Computed values

AgAlS$_2$ (space group P3m1, trigonal) by DFT-r2SCAN => V/N 18.3 Å3/atom; vs expt.: volume = 18.14 Å³/atom (diffraction)
InMnGaH$_6$ (space group P312, trigonal) by TASK => net spin moment 0.16 μ_B/atom
RuIrNi$_3$Al$_5$ (space group P$\bar{1}$, triclinic), P-1 order with 33% unlike pairs by BEEF-vdW => density of states within about 0.4 eV of the Fermi energy 0.536 states/eV per atom
Sc6Ru4FeCo (space group P4/mmm), +2% uniaxial strain along [100] by PBEsol+SOC => density of states within about 0.4 eV of the Fermi energy 0.900 states/eV per atom, largest local magnetic moment (spin contribution) 1.784 μB, largest magnitude of the atomic orbital moment μ$_L$ 0.082 μB
PdNiInSn (space group P4mm, tetragonal), -3.6% uniaxial strain along [001] by DFT-r2SCAN => V/N 17.6 Å3/atom
Mn$_6$CN$_2$ (space group P$\bar{3}$1m, trigonal), at 15 GPa by DFT-PBEsol => unit-cell edge length a 4.634 angstrom, cell parameter along the c axis 4.280 angstrom, crystallographic density D$_x$ 7.714 g cm⁻³, average nearest-neighbor distance ⟨d$_{NN}$⟩ 1.882 angstrom, shortest center-to-vertex distance in the Mn coordination polyhedron 1.880 angstrom, longest center-to-vertex distance in the Mn coordination polyhedron 1.893 angstrom
famatinite (Cu$_3$SbS$_4$), +0.8% uniaxial strain along [110] by DFT-r2SCAN => unit-cell edge length a 5.392 angstrom, cell parameter along the c axis 10.69 angstrom, crystallographic density D$_x$ 4.711 g cm⁻³, average nearest-neighbor distance ⟨d$_{NN}$⟩ 2.309 angstrom, shortest center-to-vertex distance in the S coordination polyhedron 2.289 angstrom, longest center-to-vertex distance in the S coordination polyhedron 2.443 angstrom; vs expt.: unstrained Cu3SbS4 (famatinite, I-42m): density = 4.635 g/cm³ (300 K); unstrained Cu3SbS4 (famatinite, tetragonal, I-42m): a = 5.384, c = 10.77 Å
ScGeBiTe$_4$, two-dimensional structure by DFT (LDA) => hole effective mass m$_h$* harmonically averaged over directions 0.423 m0
HgB$_4$O$_7$ (space group Cmcm, orthorhombic) by DFT-r2SCAN => isotropic shear modulus μ (Hill approximation) 106.2 GPa, Hill Young's modulus E$_H$ 273.9 GPa, Hill-averaged Poisson ratio 0.289, longitudinal wave velocity of the polycrystalline aggregate 7.816 km/s, v$_t$ (polycrystal) 4.255 km/s
Sb$_2$Al$_3$PAs$_4$ (space group Imm2, orthorhombic) by MACE-MPA-0 (machine-learned potential) (remark: without LO-TO splitting) => highest optical phonon frequency at Γ 374 cm-1
MgMnPd$_6$ (space group I4mm, tetragonal) by DFT-PBEsol => V/N 14.6 Å3/atom
Ta2W6NbCo (space group Amm2) by MACE-MPA-0 (machine-learned potential) => V/N 16.2 Å3/atom
ordered Cd$_{0.8}$Zn$_{0.2}$S (space group R3m, rhombohedral) by mBJ => hole effective mass m$_h$* harmonically averaged over directions 0.610 m0
V$_2$N (space group I4$_1$/amd, tetragonal) by PBEsol+DMFT => largest paramagnetic-state d-shell local moment at long times 0.250 μB, max. d-shell μ$_{inst}$ 1.837 μB, effective mass enhancement 1.361
Sn$_4$PbSi$_3$ (space group Amm2, orthorhombic) by TPSS (remark: doubtful: it includes the strain energy of another functional's geometry) => formation enthalpy 0.24 eV atom⁻¹
NdCuAl (space group P$\bar{6}$2m, hexagonal) by WC => net spin moment 1.16 μ_B/atom; vs expt.: saturation moment per atom = 0.6 μB (Fe2P type, printed per rare-earth atom)
V$_2$Al (space group I4/mmm, tetragonal), on the lattice of Nb2Al by DFT-HSE06 => computed energy band gap 0.00 eV
MoCd12 (space group Im-3) by MACE-MPA-0 (machine-learned potential) (remark: without LO-TO splitting) => highest optical phonon frequency at Γ 123 cm-1
Mg2HgMnTe4 (space group P3m1) by M08-SO (remark: not the ground state) => computed energy band gap 2.90 eV
V$_2$RhPt (space group Cmmm, orthorhombic) by MACE-MPA-0 (machine-learned potential) => K$_0$ 229 GPa
wurtzite HgS by SOGGA => isotropic shear modulus μ (Hill approximation) 15.53 GPa, Hill Young's modulus E$_H$ 42.99 GPa, C$_{11}$ 84.44 GPa, C$_{12}$ 54.92 GPa, C$_{13}$ 45.90 GPa, C$_{33}$ 94.02 GPa
Cr$_2$VWN$_4$ (space group P3m1, trigonal) by PET-OMat-S (machine-learned potential) (remark: without LO-TO splitting) => highest optical phonon frequency at Γ 729 cm-1
HfTi$_2$S$_6$ (space group P$\bar{3}$1m, trigonal) by r²SCAN+D3(BJ) => K$_0$ 43 GPa
MgAg$_2$SnTe$_3$Se (space group Amm2, orthorhombic), Cm order with 42% unlike pairs by DFT-HSE06 (remark: doubtful: it includes the strain energy of another functional's geometry) => energy difference ΔE with respect to the Cm arrangement having 50% dissimilar-atom pairs 6.912 meV/atom